DFT results

Q: What does r²SCAN+D4 give for SbI3 (P21/c)?
A: The net magnetization is 0.00 μB/atom.

Q: What does HSE06 give for Ac2LuO6Sc (P2_1/m)?
A: The calculated E_gap is 6.05 eV.

Q: What does r2SCAN give for CoO3Tc (P1)?
A: The atomic volume is 10.6 Å³/atom.

Q: What does r2SCAN give for Rb3Bi3O8 (P-3m1)?
A: The atomic volume is 19.7 Å³/atom.

Q: What does PBE give for Cs5GdS4 (I222)?
A: The site magnetic moment (max.) is 6.91 μ_B, the magnetisation μ0M is 0.18 T and the magnetic energy difference ΔE = E_other − EFM (lowest-energy other order) is 0.0 meV per magnetic atom.

Task: estimate the HSE06 result for CuFHO (P2_1/c).
Answer: calculated E_gap 3.75 eV

Q: What does r²SCAN+rVV10 give for Mg3Br4Cl2 (C2/c)?
A: The atomic volume is 25.1 Å³/atom.

Q: What does PBE give for InNi4Y (F-43m)?
A: The net magnetization is 0.00 μB/atom.

Task: estimate the r2SCAN result for LiBO2 (P21/c) (no spin).
Answer: atomic volume 9.2 Å³/atom
Experiment gives LiBO2 (P21/c) a volume of 9.26 Å³/atom (diffraction).

Task: estimate the LAK result for LiCaP (P-62m).
Answer: atomic volume 19.4 Å³/atom

Q: What does r²SCAN+rVV10 give for Zr4SiTe2Cl2 (I4/mmm) (remark: the magnetic order is undecided)?
A: The site magnetic moment (max.) is 0.29 μ_B, the magnetisation μ0M is 0.12 T, the spin polarization ratio at the Fermi energy (absolute value) is 83 % and the magnetic energy difference ΔE = E_other − EFM (lowest-energy other order) is 2.3 meV per magnetic atom.

Task: estimate the r2SCAN result for Nb5Te4 (I4/m).
Answer: atomic volume 22.2 Å³/atom
Experimentally, Nb5Te4 (I4/m) has a volume of 21.63 Å³/atom (diffraction).

Q: What does r²SCAN0 give for BeF6Ra2 (I4/mmm)?
A: The atomic volume is 14.7 Å³/atom.

Task: estimate the r²SCAN+U result for Cl3Co8O17P4 (P1).
Answer: crystal density 3.98 g/cc and formation energy with respect to competing phases 18 meV/atom

Q: What does r2SCAN give for Ni3S6V2 (R-3)?
A: The atomic volume is 15.4 Å³/atom.

Q: What does r2SCAN give for AlF5Rb2 (P4/mmm)?
A: The net magnetization is 0.00 μB/atom.